{"formula": "Al6P5As", "sg": "P3m1", "xc": "DFT (PBEsol)", "theoretical band-gap energy [eV]": 1.2}
{"formula": "YLuAl2O6", "sg": "I-42m", "xc": "MACE-MPA-0+D3(BJ) (machine-learned potential)", "wavenumber of the lowest-lying optical phonon at the Brillouin zone centre (negative if imaginary) [1/cm]": -192.9}
{"formula": "Sr₂HfTiO₆", "sg": "#123", "xc": "DFT (PBEsol)", "remark": "doubtful", "hole conductivity effective mass (directional harmonic mean) [m0]": 1.205}
{"formula": "HfZrN₂", "sg": "#187", "xc": "DFT (PBEsol)", "cell volume per atom [Å^3/atom]": 12}
{"formula": "GeSi₇C₈", "sg": "#156", "xc": "RPBE", "remark": "doubtful: it includes the strain energy of another functional's geometry", "heat of formation [eV atom⁻¹]": -0.2}
{"formula": "Li₆CO", "sg": "#187", "xc": "DFT (PBEsol)", "cell volume per atom [Å^3/atom]": 10}
{"formula": "MnPtNi₆", "sg": "#123", "xc": "DFT (LDA)", "remark": "doubtful: it includes the strain energy of another functional's geometry", "heat of formation [eV atom⁻¹]": 0.0}
{"formula": "Cd₂ZnSe₃", "sg": "#156", "xc": "GW (G0W0 from PBE)", "theoretical band-gap energy [eV]": 1.1, "expt.": "Cd2ZnSe3 (alloy, P63mc): band gap = 1.99 eV (295 K, photoluminescence)"}
{"formula": "Ag₂Ni₃Sn₂", "sg": "#8", "case": "(010) biaxial strain, ε = -4.5%", "xc": "MACE-MPA-0 (machine-learned potential)", "strain energy [meV atom⁻¹]": 26.58, "average in-plane normal stress (+ tensile, − compressive) [GPa]": -6.045}
{"formula": "ZrTi₃O₈", "sg": "#3", "case": "+0.8% [001] uniaxial strain", "xc": "MACE-MPA-0 (machine-learned potential)", "strain energy [meV atom⁻¹]": 0.503, "axial stress under uniaxial loading (tensile positive) [GPa]": 1.800}
{"formula": "In2GaSb2Bi", "sg": "Cm", "xc": "revPBE+D3(BJ)", "cell volume per atom [Å^3/atom]": 34}
{"formula": "Sb", "sg": "Pm-3m", "xc": "DFT (PBE)", "cell volume per atom [Å^3/atom]": 31, "expt.": "volume = 31.55 Å³/atom (diffraction)"}
{"formula": "Hf₂P", "sg": "#189", "xc": "RPBE", "heat of formation [eV atom⁻¹]": -0.9}
{"formula": "GaSe", "sg": "#225", "xc": "rVV10", "electronic density of states near the Fermi level (within about 0.2 eV) [states/eV per atom]": 0.408, "mean Fermi speed [10⁵ m/s]": 9.941}
{"formula": "LiBO₂", "sg": "#14", "case": "under 6 GPa pressure", "xc": "DFT (PBE)", "theoretical band-gap energy [eV]": 6.0, "expt.": "LiBO2 (P21/c) at ambient pressure: optical gap = 7.56 eV (vacuum-UV transmission cutoff)"}
{"formula": "B20 CoSi", "sg": "P213", "case": "+2% uniaxial strain along [001], other dimensions held", "xc": "MACE-MPA-0 (machine-learned potential)", "wavenumber of the lowest-lying optical phonon at the Brillouin zone centre (negative if imaginary) [1/cm]": 159.3}